Calculated properties

C10H2CuF12O4 [P-1]; r²SCAN+D3(BJ); lattice constant c: 11.46 Å; density: 2.359 g/cm³; mean distance to the nearest neighbour: 1.300 Å; shortest distance from C to its first shell of neighbours: 1.076 Å; longest distance from C to its first shell of neighbours: 1.539 Å; vs experiment: a = 5.53, b = 6.038, c = 11.266 Å (248 K, X-ray diffraction, on the paper's own axes)